monoclinic Ca5Si2N6 (C2/c) by r2SCAN => volume 14.2 Å³ per atom [expt.: Ca5Si2N6 (C2/m): volume = 14.34 Å³/atom (293 K, diffraction)]
cubic TaRu3C (Pm-3m) by r2SCAN => volume 13.1 Å³ per atom
cubic potassium hexahydridosilicate by r2SCAN => volume 13.0 Å³ per atom
Cs7Li2Si2O8 (P-1) by PBE => volume 35.2 Å³ per atom
hexagonal ordered Ba0.5Sr0.5NiO3 (P-6m2) by r²SCAN+U => volume 12.6 Å³ per atom
rhombohedral Tl2Cd3Br8 (R-3m) by r²SCAN+rVV10 => volume 33.3 Å³ per atom
hexagonal Rh3TlB2 (P-6m2) by r²SCAN+rVV10 => volume 13.0 Å³ per atom
BaSbS3 (P21/c) by r²SCAN+rVV10 => volume 28.7 Å³ per atom
monoclinic Ca3CdS4 (C2/m) by r²SCAN+rVV10 => volume 22.1 Å³ per atom
cubic RaPdAs (P213) by r2SCAN => volume 27.2 Å³ per atom
tetragonal LaNi2ThN4 (I-42m) by r2SCAN => volume 13.0 Å³ per atom
cubic ordered Cd0.25Zn0.75Se (P-43m) by r2SCAN => volume 24.2 Å³ per atom
anatase titanium dioxide by r²SCAN+rVV10 => volume 11.3 Å³ per atom [expt.: volume = 11.17 Å³/atom (diffraction)]
orthorhombic Cs7BiTe (Amm2) by r²SCAN+rVV10 => volume 64.1 Å³ per atom
orthorhombic Ba2Y2Pd3Au (Pmm2) by r2SCAN => volume 27.5 Å³ per atom
cubic ytterbium telluride (YbTe) (Fm-3m), no spin by r²SCAN+rVV10 => volume 30.2 Å³ per atom [expt.: YbTe (Fm-3m): volume = 32.31 Å³/atom (diffraction)]
tetragonal tungsten trioxide (WO3) (I-42d) by r²SCAN+rVV10 => volume 16.7 Å³ per atom [expt.: WO3 (P21/c): volume = 13.22 Å³/atom (diffraction)]
orthorhombic Ba2AlGe (Pmmn) by r²SCAN+rVV10 => volume 34.6 Å³ per atom
tetragonal CaCdN (P4/nmm) by r2SCAN => volume 17.6 Å³ per atom
rhombohedral KZrSe2 (R-3m) by PBE => volume 25.8 Å³ per atom
tetragonal Ba3Mo4Rh2P6 (I4/mmm) by PBE => volume 20.7 Å³ per atom
Zr2As3Se (P4/nmm) by r2SCAN => volume 19.6 Å³ per atom
orthorhombic Ir2Zn2B (Amm2) by r2SCAN => volume 12.4 Å³ per atom [expt.: Ir2Zn2B (Cmcm): volume = 12.73 Å³/atom (diffraction)]
trigonal RhTeCl (P-3m1) by vdW-DF-cx => volume 22.7 Å³ per atom